Computed values

stannite copper cadmium tin sulfide
functional: PBE+D3
calculated bandgap energy: 0.00 eV
measured: band gap = 1.38 eV